Simulation summary

Compound	Symmetry	Case	Theory	Remark	Result	lab value
monoclinic ZrO2	P21/c	neutral O interstitial, 24-atom cell, Zr-rich	MACE-MPA-0 (machine-learned potential)	-	E_form 6.81 eV	-
rhombohedral ZnS (zinc(II) sulfide)	R3m	-	LDA	-	computed largest energy gap near the Fermi level 2.198 eV; computed HOMO-LUMO gap 2.198 eV	ZnS (sphalerite, F-43m): band gap 3.8 eV (p-type)
(101̄0)-oriented rhombohedral NiPt surface	R3̄m	t_film = 3.9 Å	MEAM (force field)	-	surface energy γ 1.80 J/m2	-
(010)-oriented orthorhombic CoFeNi surface	Imm2	t_film = 8.8 Å	PBEsol	-	magnetization M 1.68 μ_B/atom	-
hexagonal SnC (tin monocarbide)	P6₃mc	neutral C self-interstitial (Cᵢ), supercell size: 36 atoms	PBE+D3(BJ)	doubtful	computed largest energy gap near the Fermi level 0.756 eV	-
(101̄1)-oriented rhombohedral Ga₂Li₃ surface	R3̄m	t_film = 10.9 Å	LDA	-	work function Φ 3.18 eV	-
(110)-oriented cubic CdLi₃ surface	Fm3̄m	t_film = 11.6 Å	PET-OMat-S (machine-learned potential)	-	surface energy γ 0.55 J/m2	-
ScAlN2	P3m1	(11-20) surface, 8.3 Å film	LDA	-	computed bandgap 2.18 eV	-
monoclinic Ge₅N₈Si	Cc	-	LDA	-	computed largest energy gap near the Fermi level 2.878 eV; computed HOMO-LUMO gap 2.878 eV	-
monoclinic Cl₄MgZn	P2/m	sheet, 1L nanosheet	HSE06	-	computed bandgap 6.15 eV	-
Ru2Rh	C2/c	(001) surface, 6.4 Å film	LDA	-	average nearest-neighbor distance ⟨d_NN⟩ 2.556 angstrom; slab thickness d between the centres of the outermost atoms 4.197 angstrom; closest atom–atom distance 2.541 angstrom	-
monoclinic MoTe₄W	Cm	-	revPBE	-	computed bandgap 0.69 eV	-
MnP-type PtGe	Pnma	(010) surface, 7.5 Å film	WC	-	work function Φ 4.68 eV	-
(111)-oriented fluorite-type strontium dichloride surface	Fm3̄m	t_film = 4.0 Å	PBEsol	-	surface energy γ 0.22 J/m2	-
(010)-oriented orthorhombic Mg₃O₅Zn₂ surface	Immm	t_film = 4.3 Å	r2SCAN	-	CBM depth below vacuum 2.38 eV	-
2H-SiC	P63mc	(10-10) surface, 10.7 Å film, hydrogen-capped	optB88-vdW	-	CBM depth below vacuum 2.03 eV	-
Ga5P2As3	Cm	-	MACE-MPA-0 (machine-learned potential)	-	isotropic shear modulus μ (Hill approximation) 39.04 GPa; Hill Young's modulus E_H 99.33 GPa	-
(110)-oriented tetragonal Co₄Fe₅Ni surface	P4/mmm	t_film = 7.9 Å	WC	-	density of states within about 0.2 eV of the Fermi energy 0.687 states/eV per atom; spin polarisation of the electronic states near the Fermi level -54.29 %; max. atomic spin moment m_s 3.000 μ_B	-
FeSi-type cobalt monosilicide	-	Ge at the Si position (Ge(Si)), substituted fraction x = 1/16	r2SCAN	-	substitution energy E_sub 1.06 eV	-
tetragonal CdCoIrSi	P4mm	-	LDA	-	heat of formation -0.35 eV atom⁻¹	-
α-cadmium(II) sulfate	-	-	r2SCAN	-	cell volume per atom 12.2 A^3/atom	volume 12.12 Å³/atom (diffraction)
rhombohedral AsIn₂N	R3m	Sn at the In position (Sn(In)) (3-fold site), 12.5% Sn doping	r2SCAN+D3(BJ)	-	density of states within about 0.4 eV of the Fermi energy 0.190 states/eV per atom	-
HfTaTe4	P-3m1	Bi substituting for Hf, 1 in 4	rev-vdW-DF2	-	density of states within about 0.4 eV of the Fermi energy 0.486 states/eV per atom	-
IrPt3Si4	Pm	Ni substituting for Ir, 1 in 4	r2SCAN	doubtful: it includes the strain energy of another functional's geometry	substitution energy E_sub 0.72 eV	-